DFT results

Compound; Symmetry; System; Method; Remark; Result; measured
HfMoSi₂C₄; P3m1, #156; -; HISS; -; calculated band gap 0.00 eV; -
Cu₂CdSnTe₄; I4̄2m, #121; uniaxially strained by +3% along [110]; CHGNet 0.3.0 (machine-learned potential); -; volume 31.2 Å³/atom; -
LuBiC₃N₆; R3, #146; biaxial ε_∥ = +2%, (0001) plane; LAK; doubtful; hole mass (harmonic mean over directions) 1.911 m_e; -
NiBi₂O₆; P4₂/mnm, #136; spin-polarized, FM; DFT (r2SCAN); -; "density of states within about 0.4 eV of the Fermi level 0.320 states/eV per atom; spin polarisation near the Fermi level -3.87 %; largest spin moment on one atom 1.597 μB"; -
Li₂Pb₂Se₃; C2/m, #12; -; DFT-PBEsol; -; volume 24.7 Å³/atom; -
Li2CrBr4; C2/m; -0.8% biaxial strain in the (010) plane; vdW-DF-C09; -; largest spin moment on one atom 3.692 μB; -
ordered Ba₀.₅Sr₀.₅GaF₅; Imm2, #44; -; DFT (r2SCAN); -; mean electron effective mass 0.58 m_e; -
Ca₂V₂S₃O₃; Fmm2, #42; -; DFT (r2SCAN); "not the ground state; doubtful: it relaxed to a cell whose proportions differ from the given one's by over 8%"; largest spin moment on one atom 0.691 μB; -
Ca₃TiAl₂O₉; P3̄m1, #164; -; DFT-PBEsol; -; formation energy -2.91 eV/atom; -
FeCo₄Sn₅; P4/mmm, #123; at the lattice parameters of FeCo₄Al₅; PBEsol+DMFT; -; calculated band gap 0.00 eV; -
MnCo₃; P6₃/mmc, #194; biaxial ε_∥ = +1%, (0001) plane; DFT-PBEsol; -; calculated band gap 0.00 eV; -
SiP2O6F2; P-3; +0.75% biaxial strain in the (0001) plane; HSE06+D3; -; "calculated smallest direct gap 8.702 eV; energy relative to the unstrained cell 0.365 meV/atom; mean in-plane stress, positive in tension 1.001 GPa"; -
Sn₆Si₃C; I4̄m2, #119; pressure: 2 GPa; SG4; -; volume 24.8 Å³/atom; -
Na₂HgMnCl₆; R3, #146; spin-polarized, FM; PBEsol+U; -; net magnetic moment 0.50 μB/atom; -
Hf2S; P63/mmc; -; DFT (r2SCAN); -; "lattice constant a 3.382 Å; lattice constant c 11.74 Å; density 11.11 g/cm³; mean distance to the nearest neighbour 2.627 Å; shortest distance from Hf to its first shell of neighbours 2.627 Å; longest distance from Hf to its first shell of neighbours 2.627 Å"; a = 3.374, c = 11.788 Å (hexagonal), density 11 g/cm³ (x-ray)
Te₂O₂SeS; Pm, #6; biaxial ε_∥ = +2%, (001) plane; r2SCAN+D3(BJ); -; mean electron effective mass 0.27 m_e; -
C24H16; P21; at 2 GPa; CHGNet 0.3.0+D3(BJ) (machine-learned potential); "doubtful: it relaxed to a cell whose proportions differ from the given one's by over 8%; without LO-TO splitting"; highest zone-center phonon frequency 3196 cm-1; -
NdS₃; Cmcm, #63; pressure: 2 GPa; r2SCAN+D3(BJ); -; net magnetic moment 0.73 μB/atom; -
Mg2Cd8S6TeSe3; Pm; -; TASK; -; calculated band gap 2.21 eV; -
Rb2I3Br; C2/m; -; TASK; doubtful; hole mass (harmonic mean over directions) 1.591 m_e; -
MoRhCo₆; P4/mmm, #123; -; PET-OMat-S (machine-learned potential); -; "shear modulus (Hill average) 100.9 GPa; Young's modulus (Hill average) 250.5 GPa; elastic constant C11 240.2 GPa; elastic constant C12 124.5 GPa; elastic constant C13 124.8 GPa; elastic constant C33 222.3 GPa"; -
MoNi7; P-6m2; +1% biaxial strain in the (0001) plane, other dimensions held; DFT (r2SCAN); -; "mean distance to the nearest neighbour 2.494 Å; shortest distance from Mo to its first shell of neighbours 2.515 Å; longest distance from Mo to its first shell of neighbours 2.525 Å"; -
In4GaN5; I4/m; +1.6% uniaxial strain along [100], other dimensions held; hybrid DFT (HSE06); -; calculated band gap 1.09 eV; Ga0.2In0.8N (alloy, P63mc): band gap 0.98 eV (film, 10 K, photoluminescence)
ordered In₀.₅Ga₀.₅S₀.₅Se₀.₅; R3m, #160; biaxial ε_∥ = -1.6%, (0001) plane; GW (G0W0@r2SCAN); -; calculated smallest direct gap 2.168 eV; -